1. Cd2Zn2TeSe3 [C2], at 300 K: r2SCAN+rVV10 frequency at which the normalised accumulated lattice thermal conductivity for 100 nm crystallites reaches 50% 38 cm^-1, frequency at which the normalised accumulated lattice thermal conductivity for 100 nm crystallites reaches 90% 102 cm^-1
2. In3AlP4 [P-43m, #215], n-type conduction: HSE06+SOC peak τ-scaled power factor σS²/τ at 300 K 7.0 ×10¹⁰ W/(m K² s), peak τ-scaled power factor σS²/τ at 600 K 30 ×10¹⁰ W/(m K² s), peak τ-scaled power factor σS²/τ at 900 K 71 ×10¹⁰ W/(m K² s)
3. LaAlTeO6 [P-31c, #163], hole transport: r2SCAN+SOC thermopower at 600 K for a doping level of 1e+18 cm⁻³ 835 μV/K, thermopower at 600 K for a doping level of 1e+19 cm⁻³ 636 μV/K, thermopower at 600 K for a doping level of 1e+20 cm⁻³ 438 μV/K, thermopower at 600 K for a doping level of 1e+21 cm⁻³ 241 μV/K
4. TlInS2 [R-3m, #166]: r²SCAN optical permittivity ε_opt 8.76, ionic dielectric constant 31.5, index of refraction 2.96, birefringence δ 0.378, below-gap reflectance 0.245, electronic polarizability 16.7 Å³ per formula unit [measured: TlInS2 (C2/c): electronic permittivity = 6.55 (in the basal plane, 300 K, Wemple-DiDomenico fit to the visible and near-infrared index), refractive index = 2.58 (at 1100 nm, in the basal plane, 300 K, reflection and transmission)]
5. monoclinic Ga2Se3: r2SCAN+SOC undoped thermopower at 900 K with ∇T along the direction of best electrical conduction -462 μV/K, Seebeck coefficient α without doping (second most conductive axis, T = 900 K) -832 μV/K, intrinsic S at T = 900 K along the principal axis with the smallest σ -763 μV/K
6. CaNi2Zn3 [P6/mmm, #191]: r²SCAN plasma frequency along the a axis 3.6 eV, plasma energy along the c axis 6.2 eV
7. NiGe(BO3)2 [R-3], at 600 K: r2SCAN+U frequency at which the normalised accumulated lattice thermal conductivity for 100 nm crystallites reaches 50% 135 cm^-1, frequency at which the normalised accumulated lattice thermal conductivity for 100 nm crystallites reaches 90% 330 cm^-1
8. MgCdTe2 [Amm2, #38], at 300 K: r2SCAN+rVV10 a-axis lattice thermal conductivity 4.0 W/mK, phonon thermal conductivity along b 1.5 W/mK, c-axis phonon thermal conductivity kph 1.5 W/mK
9. Ca2SnO4 [Pbam, #55], n-type conduction: r2SCAN+SOC peak τ-scaled power factor σS²/τ at 300 K 2.6 ×10¹⁰ W/(m K² s), peak τ-scaled power factor σS²/τ at 600 K 7.3 ×10¹⁰ W/(m K² s), peak τ-scaled power factor σS²/τ at 900 K 13 ×10¹⁰ W/(m K² s)
10. BaSb2O6 [P-31m, #162], at 600 K: r²SCAN a-axis lattice thermal conductivity 5.1 W/mK, phonon thermal conductivity along b 5.1 W/mK, c-axis phonon thermal conductivity kph 2.0 W/mK
11. monoclinic Sm2MoO6: r²SCAN (remark: without LO-TO splitting) highest optical phonon frequency at Γ 866 cm^-1
12. Nd3MnGaS7 [P63, #173]: r2SCAN and HSE06 C11 111 GPa, C12 35.5 GPa, C13 48.4 GPa, C33 72.3 GPa, C44 39.6 GPa
13. HoBi2O4Br [P4/mmm, #123]: r²SCAN average second-order on-site IFC of Ho atoms 186 N/m, average second-order on-site IFC of Bi atoms 219 N/m, average second-order on-site IFC of O atoms 158 N/m, average second-order on-site IFC of Br atoms 36 N/m
14. ZrCo6Ge6 [P6/mmm, #191]: r²SCAN (remark: has imaginary modes; without LO-TO splitting) highest optical phonon frequency at Γ 361 cm^-1
15. chalcopyrite NaPN2: r²SCAN largest electro-optic tensor element rij 1.17 pm/V, max. electro-optic FOM (n³r) 8.54 pm/V, highest n³r normalized by the relative permittivity in the field direction 1.08 pm/V
16. Ni2TiO4 [Fd-3m, #227]: PBEsol+U optical permittivity ε_opt 5.16, ionic dielectric constant 5.64, index of refraction 2.27, birefringence δ 0.000, below-gap reflectance 0.151, electronic polarizability 10.1 Å³ per formula unit
17. La2CuAlS5 [Cmc21, #36], n-type conduction: HSE06+SOC peak τ-scaled power factor σS²/τ at 300 K 4.1 ×10¹⁰ W/(m K² s), peak τ-scaled power factor σS²/τ at 600 K 11 ×10¹⁰ W/(m K² s), peak τ-scaled power factor σS²/τ at 900 K 18 ×10¹⁰ W/(m K² s)
18. Dy(SeO3)Cl [Pnma]: r²SCAN (remark: without LO-TO splitting) highest optical phonon frequency at Γ 877 cm^-1
19. Ba2Ag2ThSe5 [C2/m, #12]: r2SCAN+rVV10 rms vibrational amplitude of silver along a single axis at T = 0 K 0.049 Å, rms vibrational amplitude of barium along a single axis at T = 0 K 0.043 Å, rms vibrational amplitude of thorium along a single axis at T = 0 K 0.032 Å, rms vibrational amplitude of selenium along a single axis at T = 0 K 0.045 Å
20. MgZn2(AsO4)2 [P21/c, #14], at 600 K: r²SCAN lattice contribution to the thermal conductivity along a within one grain of size 100 nm 1.5 W/mK, lattice thermal conductivity along the b axis within a single 100 nm grain 1.1 W/mK, grain-interior phonon thermal conductivity parallel to c at 100 nm grain size 1.2 W/mK
21. LiMoS2 [P-1, #2], hole transport: HSE06+SOC thermopower at 900 K for a doping level of 1e+18 cm⁻³ 805 μV/K, thermopower at 900 K for a doping level of 1e+19 cm⁻³ 616 μV/K, thermopower at 900 K for a doping level of 1e+20 cm⁻³ 417 μV/K, thermopower at 900 K for a doping level of 1e+21 cm⁻³ 219 μV/K
22. NiIrF6 [R-3, #148]: r2SCAN+U lattice vibrational free energy at 50 K 56 meV per atom, lattice vibrational free energy at 100 K 54 meV per atom, lattice vibrational free energy at 200 K 43 meV per atom, lattice vibrational free energy at 298 K 23 meV per atom, lattice vibrational free energy at 600 K -75 meV per atom, lattice vibrational free energy at 1000 K -261 meV per atom
23. Sr3Ga2N4 [C2/c, #15], at 300 K: r²SCAN median phonon MFP for thermal transport 42 nm, median phonon group velocity (heat-carrying modes) 3.0 km/s, median relaxation time τ of the heat carriers 14 ps
24. Al4SnS7 [Pmn21]: r²SCAN lattice vibrational free energy at 50 K 48 meV per atom, lattice vibrational free energy at 100 K 46 meV per atom, lattice vibrational free energy at 200 K 32 meV per atom, lattice vibrational free energy at 298 K 9 meV per atom, lattice vibrational free energy at 600 K -101 meV per atom, lattice vibrational free energy at 1000 K -304 meV per atom